{"formula": "AsRu2Si", "sg": "Fm-3m", "xc": "GGA-PBE", "bulk modulus [GPa]": 223}
{"formula": "HgSeTeZn", "sg": "P3m1", "xc": "Stillinger-Weber (force field)", "bulk modulus [GPa]": 55}
{"formula": "cubic barium titanate", "sg": "Pm-3m", "case": "at 4 GPa, starting from the I4/mcm structure", "xc": "SevenNet-0 (machine-learned potential)", "bulk modulus [GPa]": 177, "experimental value": "BaTiO3 (cubic perovskite, Pm-3m) at ambient pressure: bulk modulus 200 GPa"}
{"formula": "HfZrS4", "sg": "P-3m1", "xc": "PBE+D3(BJ)", "bulk modulus [GPa]": 40}
{"formula": "Fe2Pd3", "sg": "I4/mmm", "xc": "EAM (force field)", "remark": "doubtful: it relaxed to a cell whose proportions differ from the given one's by over 8%", "bulk modulus [GPa]": 170}
{"formula": "chalcopyrite ZnGeAs2", "sg": "I-42d", "xc": "GGA-PBE", "bulk modulus [GPa]": 59}
{"formula": "As2In5Sb3", "sg": "I-4m2", "xc": "GGA-PBEsol", "bulk modulus [GPa]": 47}
{"formula": "Zr3N4", "sg": "Fd-3m", "xc": "GGA-PBEsol", "bulk modulus [GPa]": 217, "experimental value": "Zr3N4 (I-43d): bulk modulus 213 GPa (equation of state)"}
{"formula": "zinc-blende AlP", "sg": "F-43m", "xc": "GGA-PBE", "bulk modulus [GPa]": 82, "experimental value": "bulk modulus 95 GPa"}
{"formula": "Na2SnO3 (sodium stannate)", "sg": "Cmcm", "xc": "GGA-PBEsol", "bulk modulus [GPa]": 60}
{"formula": "N2NbTi", "sg": "Pmm2", "xc": "SevenNet-l3i5 (machine-learned potential)", "bulk modulus [GPa]": 239}
{"formula": "YP", "sg": "Fm-3m", "xc": "PET-OMat-S (machine-learned potential)", "bulk modulus [GPa]": 82}
{"formula": "RbNaBeF4", "sg": "P63", "xc": "SevenNet-0 (machine-learned potential)", "bulk modulus [GPa]": 23}
{"formula": "Mo3S5Se3Sn", "sg": "P3m1", "xc": "PET-OMAD-S+D3(BJ) (machine-learned potential)", "bulk modulus [GPa]": 68}
{"formula": "GaIn2P3", "sg": "I-4m2", "case": "keeping the In2GaAs3 lattice", "xc": "PET-OMat-S+D3(BJ) (machine-learned potential)", "remark": "doubtful: a control may not isolate what it is meant to, or may not be quite as described", "bulk modulus [GPa]": 37}
{"formula": "AlAsBiIn", "sg": "Pm", "xc": "SevenNet-0 (machine-learned potential)", "bulk modulus [GPa]": 42}
{"formula": "NbSe8Ta", "sg": "P422", "xc": "GGA-PBEsol", "bulk modulus [GPa]": 53}
{"formula": "Al3B8Mg", "sg": "Fmmm", "xc": "PET-OMat-S (machine-learned potential)", "bulk modulus [GPa]": 182}
{"formula": "Ga4TeSe3", "sg": "P3m1", "xc": "rVV10", "bulk modulus [GPa]": 29}
{"formula": "B2 rhodium aluminide", "xc": "SevenNet-0 (machine-learned potential)", "bulk modulus [GPa]": 207}
{"formula": "KTlBr2", "sg": "P-3m1", "xc": "PET-MAD-S 1.6 (machine-learned potential)", "bulk modulus [GPa]": 16}
{"formula": "MoWZn12", "sg": "R-3m", "xc": "MACE-MPA-0 (machine-learned potential)", "bulk modulus [GPa]": 130}
{"formula": "Si4TaTi2V", "sg": "Pmm2", "xc": "PET-OMat-S (machine-learned potential)", "bulk modulus [GPa]": 130}
{"formula": "WNi2Cu", "sg": "Fm-3m", "xc": "EAM (force field)", "bulk modulus [GPa]": 164}